DFT results

## MoHf₃N (Pm3̄m, No. 221)
GGA-PBEsol results
bulk modulus: 189 GPa

## In₇As₃Sb₄ (R3m, No. 160)
GGA-PBEsol results
lowest optical phonon at the zone centre (negative if imaginary): 20.67 cm⁻¹
mean lattice thermal conductivity at 300 K: 7.814 W/(m K)
lattice thermal conductivity across the c axis at 300 K: 8.242 W/(m K)
lattice thermal conductivity along the c axis at 300 K: 6.959 W/(m K)
mean lattice thermal conductivity at 300 K with a single isotope of each element: 7.839 W/(m K)

## InTaO₄ (indium tantalate) (I4₁md, No. 109)
r²SCAN results
remark: without LO-TO splitting
highest zone-center phonon frequency: 835 cm⁻¹
measured: InTaO4 (P2/c): highest zone-centre phonon 829 cm⁻¹ (powder, Raman scattering)

## NbTi₃C₂N₂ (P4mm, No. 99)
PET-OMAD-S (machine-learned potential) results
volume: 9.9 Å³ per atom

## cubic silicon hexaboride
PET-OMat-S (machine-learned potential) results
remark: without LO-TO splitting
highest zone-center phonon frequency: 1270 cm⁻¹

## PbRaSO₆ (P312, No. 149)
HISS+SOC results
theoretical band gap: 3.99 eV

## Cd2HgZnTe4 (R3m)
r²SCANh results
theoretical smallest direct gap: 1.113 eV

## AgBaN₂ (P4/mmm, No. 123)
HSE results
theoretical band gap: 0.00 eV

## Ni2BiPTe2 (Pm)
revTPSS results
remark: doubtful: it includes the strain energy of another functional's geometry
energy of mixing from NiPTe and NiBiTe in the P3m1 structure: 13.74 meV/atom

## Ga₄NP₂As (Pmm2, No. 25)
DFT-LDA results
volume: 17.8 Å³ per atom

## Zn₄AuCu₃ (P4/mmm, No. 123)
HSE results
density of states within about 0.2 eV of the Fermi level: 0.211 states/eV per atom

## Cu₂ZrSc₃ (P4/mmm, No. 123), (001)-plane biaxial strain: +2.4%
r²SCAN+D3(BJ)+SOC results
remark: doubtful
energy relative to the unstrained cell: 10.13 meV/atom

## Sn₂Ru₂LaCa (P4mm, No. 99), (001)-plane biaxial strain: +3%
r²SCAN results
lattice constant a: 4.729 Å
lattice constant c: 6.855 Å
density: 6.699 g/cm³
mean distance to the nearest neighbour: 2.852 Å
shortest distance from Ru to its first shell of neighbours: 2.726 Å
longest distance from Ru to its first shell of neighbours: 2.727 Å

## BaCN₂ (barium cyanamide) (R3̄m, No. 166)
DFT-LDA results
volume: 19.4 Å³ per atom

## GaSb (gallium antimonide), ε_biax = +2.4% in the (111) plane, all other strains zero
HSE results
theoretical smallest direct gap: 0.354 eV
measured: unstrained GaSb (zincblende, F-43m): band gap 0.7 eV (300 K)

## LiC₂S₂ (C2/m, No. 12)
GGA-PBEsol results
remark: doubtful
mean electronic relative permittivity: 5.900
long-wavelength refractive index (mean over directions): 2.429